Task: estimate the r2SCAN+rVV10 and r2SCAN result for Ag2GeTe3 (Cmc21, #36).
Answer: elastic constant C11 65.4 GPa, elastic constant C12 38.5 GPa, elastic constant C13 33.2 GPa, elastic constant C22 65.8 GPa, elastic constant C23 32.8 GPa and elastic constant C33 77.0 GPa

Q: What does DFT-r2SCAN give for La2WO6 (P212121, #19)?
A: The elastic constant C44 is 42.0 GPa, the elastic constant C55 is 47.9 GPa and the elastic constant C66 is 55.7 GPa.

Q: What does DFT-r2SCAN give for Ag3PtF7 (Cm)?
A: The elastic constant C11 is 55.7 GPa, the elastic constant C12 is 42.3 GPa, the elastic constant C13 is 41.3 GPa, the elastic constant C22 is 60.8 GPa, the elastic constant C23 is 44.9 GPa and the elastic constant C33 is 64.5 GPa.

Task: estimate the DFT-r2SCAN result for HfZrGe2O8 (I-4m2, #119).
Answer: elastic constant C11 384 GPa, elastic constant C12 83.5 GPa, elastic constant C13 148 GPa, elastic constant C33 455 GPa, elastic constant C44 93.1 GPa and elastic constant C66 41.4 GPa

Task: estimate the r2SCAN+U and HSE06 result for MgMnTi2O6 (R3, #146).
Answer: elastic constant C15 -6.5 GPa

Task: estimate the DFT-r2SCAN result for lanthanum dititanate (Cmc21, #36).
Answer: elastic constant C11 324 GPa, elastic constant C12 95.8 GPa, elastic constant C13 155 GPa, elastic constant C22 218 GPa, elastic constant C23 60.9 GPa and elastic constant C33 192 GPa

Task: estimate the DFT-r2SCAN result for Sr3La(CN2)2F5 (Cm, #8).
Answer: elastic constant C44 36.1 GPa, elastic constant C55 34.9 GPa, elastic constant C66 18.9 GPa, elastic constant C15 0.6 GPa, elastic constant C25 5.9 GPa and elastic constant C35 1.3 GPa

Task: estimate the DFT-r2SCAN result for HgZnS2 (I-42d, #122).
Answer: elastic constant C11 88.3 GPa, elastic constant C12 60.0 GPa, elastic constant C13 58.9 GPa, elastic constant C33 83.7 GPa, elastic constant C44 33.8 GPa and elastic constant C66 34.6 GPa

Task: estimate the r2SCAN+rVV10 and PBEsol+U result for AgCrP2Se6 (C2).
Answer: elastic constant C44 7.3 GPa, elastic constant C55 7.7 GPa, elastic constant C66 28.5 GPa, elastic constant C15 0.0 GPa, elastic constant C25 -0.6 GPa and elastic constant C35 -0.2 GPa

Task: estimate the r2SCAN+U and HSE06 result for Mg2MnSnO6 (R3, #146).
Answer: elastic constant C15 -5.1 GPa

Q: What does DFT-r2SCAN give for La3InO6 (Cmc21, #36)?
A: The elastic constant C44 is 38.1 GPa, the elastic constant C55 is 37.1 GPa and the elastic constant C66 is 36.0 GPa.

Task: estimate the DFT-r2SCAN result for VBO4 (I-4, #82).
Answer: elastic constant C16 1.1 GPa

Task: estimate the DFT-r2SCAN result for Pb3TiO5 (P21, #4).
Answer: elastic constant C46 0.9 GPa

Task: estimate the DFT-r2SCAN result for K4BaSi3O9 (Ama2, #40).
Answer: elastic constant C44 29.9 GPa, elastic constant C55 30.4 GPa and elastic constant C66 39.3 GPa

Task: estimate the r2SCAN+U result for Bi3CoO7 (Ama2, #40).
Answer: elastic constant C44 54.7 GPa, elastic constant C55 37.9 GPa and elastic constant C66 58.9 GPa

Task: estimate the r2SCAN+rVV10 and r2SCAN result for LiTlHPO3 (C2, #5).
Answer: elastic constant C44 13.3 GPa, elastic constant C55 8.2 GPa, elastic constant C66 10.5 GPa, elastic constant C15 -1.7 GPa, elastic constant C25 -3.6 GPa and elastic constant C35 -6.4 GPa

Q: What does r2SCAN+rVV10 and r2SCAN give for InGa2Sb3 (Cc, #9)?
A: The elastic constant C44 is 26.7 GPa, the elastic constant C55 is 26.3 GPa, the elastic constant C66 is 32.4 GPa, the elastic constant C15 is 8.5 GPa, the elastic constant C25 is -8.2 GPa and the elastic constant C35 is 0.1 GPa.

Q: What does r2SCAN+U and HSE06 give for In2AlCrO6 (R3, #146)?
A: The elastic constant C11 is 376 GPa, the elastic constant C12 is 165 GPa, the elastic constant C13 is 117 GPa, the elastic constant C33 is 255 GPa, the elastic constant C44 is 102 GPa and the elastic constant C14 is 6.4 GPa.

Q: What does r2SCAN+U and HSE06 give for CeSiBO5 (P31)?
A: The elastic constant C11 is 245 GPa, the elastic constant C12 is 91.9 GPa, the elastic constant C13 is 116 GPa, the elastic constant C33 is 279 GPa, the elastic constant C44 is 72.5 GPa and the elastic constant C14 is -3.8 GPa.

Task: estimate the r2SCAN+rVV10 and r2SCAN result for SnH5C2PO3 (Cc, #9).
Answer: elastic constant C46 4.5 GPa

Q: What does DFT-r2SCAN give for yttrium oxyborate (Cmc21, #36)?
A: The elastic constant C11 is 271 GPa, the elastic constant C12 is 74.5 GPa, the elastic constant C13 is 104 GPa, the elastic constant C22 is 226 GPa, the elastic constant C23 is 94.1 GPa and the elastic constant C33 is 313 GPa.

Task: estimate the DFT-r2SCAN result for AgBO2 (I-42d).
Answer: elastic constant C11 348 GPa, elastic constant C12 134 GPa, elastic constant C13 163 GPa, elastic constant C33 276 GPa, elastic constant C44 96.3 GPa and elastic constant C66 80.7 GPa

Q: What does r2SCAN and PBEsol+U give for La2Fe2S5 (Cmc21)?
A: The elastic constant C44 is 27.3 GPa, the elastic constant C55 is 35.5 GPa and the elastic constant C66 is 36.2 GPa.

Task: estimate the r2SCAN+U and HSE06 result for CuCrV4O12 (C2, #5).
Answer: elastic constant C46 -3.7 GPa

Q: What does r2SCAN+rVV10 and r2SCAN give for β-K2Hg3Ge2S8?
A: The elastic constant C11 is 43.6 GPa, the elastic constant C12 is 20.0 GPa, the elastic constant C13 is 18.0 GPa, the elastic constant C22 is 30.4 GPa, the elastic constant C23 is 16.1 GPa and the elastic constant C33 is 53.2 GPa.

Task: estimate the r2SCAN+rVV10 and r2SCAN result for Tl3AsSe3 (R3m).
Answer: elastic constant C11 34.0 GPa, elastic constant C12 18.5 GPa, elastic constant C13 21.1 GPa, elastic constant C33 35.1 GPa, elastic constant C44 8.3 GPa and elastic constant C14 1.6 GPa
Measurements on it find a C11 of 33.9 GPa (acoustic velocity), a C33 of 37.2 GPa (acoustic velocity) and a C44 of 8.15 GPa (acoustic velocity).

Task: estimate the DFT-r2SCAN result for ZnTeO4 (Pnc2, #30).
Answer: elastic constant C44 134 GPa, elastic constant C55 48.8 GPa and elastic constant C66 75.6 GPa

Q: What does r2SCAN+U and HSE06 give for MnP4O12 (P21, #4)?
A: The elastic constant C46 is -3.5 GPa.

Q: What does r2SCAN+rVV10 and r2SCAN give for CsSmGeS4 (P212121)?
A: The elastic constant C44 is 10.8 GPa, the elastic constant C55 is 6.9 GPa and the elastic constant C66 is 14.8 GPa.

Q: What does r2SCAN+rVV10 and r2SCAN give for Ba2GeS5 (Cm, #8)?
A: The elastic constant C44 is 10.2 GPa, the elastic constant C55 is 11.6 GPa, the elastic constant C66 is 14.0 GPa, the elastic constant C15 is -2.3 GPa, the elastic constant C25 is -1.5 GPa and the elastic constant C35 is 10.1 GPa.

Q: What does r2SCAN+rVV10 and r2SCAN give for Ba2Sr2BiSbO (I4mm)?
A: The elastic constant C11 is 82.7 GPa, the elastic constant C12 is 26.8 GPa, the elastic constant C13 is 21.1 GPa, the elastic constant C33 is 66.8 GPa, the elastic constant C44 is 20.3 GPa and the elastic constant C66 is 41.0 GPa.

Q: What does DFT-r2SCAN give for BaGaAlO4 (C2, #5)?
A: The elastic constant C44 is 50.2 GPa, the elastic constant C55 is 47.8 GPa, the elastic constant C66 is 31.7 GPa, the elastic constant C15 is 15.4 GPa, the elastic constant C25 is -2.9 GPa and the elastic constant C35 is 6.1 GPa.